{"compound": "ordered Nb2In0.5Ga0.5C", "space_group": "P-6m2, hexagonal", "system": "-0.8% biaxial strain in the (0001) plane", "method": "PBEsol", "volume [Å³/atom]": 14.6}
{"compound": "Pt3O4", "space_group": "Pm-3n, cubic", "system": "-1.5% uniaxial strain along [001]", "method": "SevenNet-l3i5 (machine-learned potential)", "E(ε) − E(0) [meV per atom]": 1.700, "tension-positive uniaxial stress [GPa]": -2.796}
{"compound": "ordered Mg0.5Hg0.5S", "space_group": "P3m1, trigonal", "method": "rSCAN", "ΔEf [eV/atom]": -0.96}
{"compound": "Bi4SiSe8", "space_group": "F-43m, cubic", "method": "HSE06", "calculated band gap [eV]": 1.44}
{"compound": "Ag8Sn2Sb", "space_group": "C2/m", "method": "MACE-MPA-0 (machine-learned potential)", "wavenumber of the lowest-lying optical phonon at the Brillouin zone centre (negative if imaginary) [cm^-1]": -33.85}
{"compound": "A15 V3Pd", "method": "MACE-MPA-0 (machine-learned potential)", "volume [Å³/atom]": 13.8, "measured": "volume 13.96 Å³/atom (diffraction)"}
{"compound": "SrTiNiAs2", "space_group": "F222, orthorhombic", "method": "BEEF-vdW", "remark": "doubtful: it includes the strain energy of another functional's geometry", "ΔE vs. I-4m2 order [meV per atom]": 56.82}
{"compound": "AgFeS2", "space_group": "P63/mmc", "method": "LDA", "net magnetic moment μ [μ_B/atom]": 0.25}
{"compound": "BaSr5ZrO8", "space_group": "Immm, orthorhombic", "method": "PBEsol", "electron effective mass m* [mₑ]": 0.65}
{"compound": "CrPt4RhP", "space_group": "P4/mmm, tetragonal", "method": "PBEsol", "volume [Å³/atom]": 14.5}
{"compound": "CuAlBr4", "space_group": "I-4, tetragonal", "method": "B1WC", "volume [Å³/atom]": 29.1, "measured": "CuAlBr4 (P-42c): volume 29.04 Å³/atom (293 K, diffraction)"}
{"compound": "C5H13Cl3N2Mg", "space_group": "P21, monoclinic", "method": "DD-r2SCANH", "calculated band gap [eV]": 9.14}
{"compound": "C4H5N3O2", "space_group": "P1, triclinic", "system": "at 6 GPa", "method": "vdW-DF-cx", "remark": "doubtful", "electron effective mass m* [mₑ]": 2.19}
{"compound": "SiSSe", "space_group": "P2", "system": "on the lattice of GeSSe", "method": "rev-vdW-DF2", "remark": "doubtful: it relaxed to a cell whose proportions differ from the given one's by over 8%", "VRH shear modulus G [GPa]": 16.32, "Young's modulus (Voigt–Reuss–Hill average) [GPa]": 39.59, "isotropic Poisson ratio (VRH)": 0.213}
{"compound": "Tl2MnSiS4", "space_group": "I-42m, tetragonal", "method": "MS-B86bl", "largest local magnetic moment (spin contribution) [μB]": 4.390}
{"compound": "orthorhombic Bi2Se3", "space_group": "Pnma, orthorhombic", "system": "+1.5% uniaxial strain along [010]", "method": "r²SCAN", "electron effective mass m* [mₑ]": 0.34, "measured": "unstrained Bi2Se3 (R-3m): electron mass 0.16 m_e (density-of-states, from transport, extrapolated to band edge)"}
{"compound": "IrIn2", "space_group": "Fddd", "system": "-0.75% uniaxial strain along [100]", "method": "MACE-MPA-0 (machine-learned potential)", "E(ε) − E(0) [meV per atom]": 0.460, "tension-positive uniaxial stress [GPa]": -0.963}
{"compound": "Mn2FeAl2B2", "space_group": "Cmmm, orthorhombic", "method": "SevenNet-0 (machine-learned potential)", "remark": "doubtful: it relaxed to a cell whose proportions differ from the given one's by over 8%; without LO-TO splitting", "ω_max(Γ) [cm^-1]": 751}
{"compound": "VPtSe4", "space_group": "C2/m, monoclinic", "method": "rev-vdW-DF2", "density of states within about 0.2 eV of the Fermi energy [states/eV per atom]": 0.424, "spin polarization P close to the Fermi level [%]": 61.97, "largest local magnetic moment (spin contribution) [μB]": 1.282}
{"compound": "Zr4Pt2NiPd", "space_group": "P1, triclinic", "system": "P1 order with 67% unlike pairs", "method": "PBEsol", "volume [Å³/atom]": 18.0}
{"compound": "NaBaLaBr6", "space_group": "P3, trigonal", "method": "B3LYP", "volume [Å³/atom]": 32.5}
{"compound": "SrAg2Te2", "space_group": "I4/mmm, tetragonal", "method": "PBEsol", "electron effective mass m* [mₑ]": 0.20}
{"compound": "SbCl5", "space_group": "P21/c, monoclinic", "system": "at 4 GPa", "method": "HISS", "calculated direct band gap [eV]": 3.521, "hole effective mass (harmonic mean over directions) [mₑ]": 2.147}
{"compound": "stishovite (SiO2)", "space_group": "P42/mnm", "method": "rigid-ion Morse (force field)", "volume [Å³/atom]": 8.4, "measured": "volume 7.75 Å³/atom (diffraction)"}